Simulation summary

DFT-PBE predicts that Al2NbRu4Ti (P4/mmm) (1 + 1 superlattice) has an average volume per atom of 14.5 Å³/atom. DFT-PBE gives W3Mo (P42/mmc) an average volume per atom of 16.3 Å³/atom. DFT (LDA) predicts that SnPbSi2CGe3 (Pmm2) (1 + 1 superlattice) (remark: doubtful: it includes the strain energy of another functional's geometry) has a ΔE_f of 0.34 eV per atom. LAK gives Pb (Fm-3m) an isotropically averaged Drude plasma energy of 8.365 eV and a mean ρ_0 × λ over crystal directions of 9.313 10⁻¹⁶ Ω m². In experiments on it, the plasma energy is 7.36 eV (Drude fit by eye to infrared optical constants). MACE-MPA-0 (machine-learned potential) gives Cu2OS (P-4m2) an average volume per atom of 13.9 Å³/atom. PET-MAD-S 1.6+D3(BJ) (machine-learned potential) gives a 2D sheet of tungsten diselenide (WSe2) (two layers, parallel, Se over W) an adhesion energy between the two layers of 0.442 J/m2. PBE+D3(BJ) predicts that a sheet of MoSeTe (remark: doubtful) has a conduction band minimum below the vacuum level of 4.11 eV. DFT-PBE gives CdHgSe4Zn2 (P3m1) (2 + 2 superlattice) an average volume per atom of 26.9 Å³/atom. DFT-PBE gives BST50 (BaSrTi2O6) (R-3m) (2 + 2 superlattice) an average volume per atom of 12.6 Å³/atom. DFT-PBEsol predicts that Al3P2As (Cm) has an average volume per atom of 21.2 Å³/atom. DFT-r2SCAN predicts that MgGeAsP (P-4) (2 + 2 superlattice) has a theoretical density of 3.621 g/cm^3, an avg. NN distance r_NN of 2.422 angstrom, a cell parameter a of 5.856 angstrom, a cell parameter along the c axis of 10.85 angstrom, an average nearest-neighbor distance around As (CN = 4) of 2.512 angstrom and an average nearest-neighbor distance around P (CN = 4) of 2.447 angstrom. PET-OMAD-S (machine-learned potential) predicts that Bi2Na2S3Se (Imm2) has an average volume per atom of 23.7 Å³/atom. MACE-MPA-0 (machine-learned potential) predicts that AlGaInO6Sc (R3) (1 + 1 superlattice) has a ΔE_f of -2.60 eV per atom. DFT-HSE06 gives a sheet of Bi2SeTe2 a conduction band minimum below the vacuum level of 4.35 eV. r2SCAN+D3(BJ) gives S4SnZr (C2/m) an average volume per atom of 23.1 Å³/atom. DFT-r2SCAN gives a 2D sheet of thallium(I) oxide (Tl2O) (two layers, parallel, Tl over O) an adhesion energy between the two layers of 0.133 J/m2. DFT-PBE gives CoCu2Ni4Pt (P3m1) (2 + 2 superlattice) a computed band gap E_g of 0.00 eV. DFT-PBE gives Re6GaIr (P4/mmm) (1 + 1 superlattice) (remark: doubtful: it includes the strain energy of another functional's geometry) a ΔE_f of 0.12 eV per atom. DFT-r2SCAN gives CoCu2Ni (P3m1) a density of states within about 0.4 eV of the Fermi energy of 0.704 states/eV per atom, a near-E_F spin polarization of -56.93 % and a largest atomic spin magnetic moment of 1.944 μB. DFT-PBEsol predicts that Al4As4BiIn2P (P3m1) (1 + 1 superlattice) has a density of states within about 0.4 eV of the Fermi energy of 0.169 states/eV per atom. DFT-PBEsol predicts that FeNi2Pd (Pmm2) has a ΔE_f of -0.05 eV per atom. DFT-r2SCAN predicts that Ti2TaNbCu2Ru2 (Pmm2) (2 + 2 superlattice) has a computed band gap E_g of 0.00 eV. DFT-PBEsol predicts that CuKMnS2 (I-4m2) has an average volume per atom of 19.8 Å³/atom. DFT-PBEsol predicts that Ge4NiPd2Pt (Pm) (1 + 1 superlattice) has a density of states within about 0.4 eV of the Fermi energy of 0.297 states/eV per atom.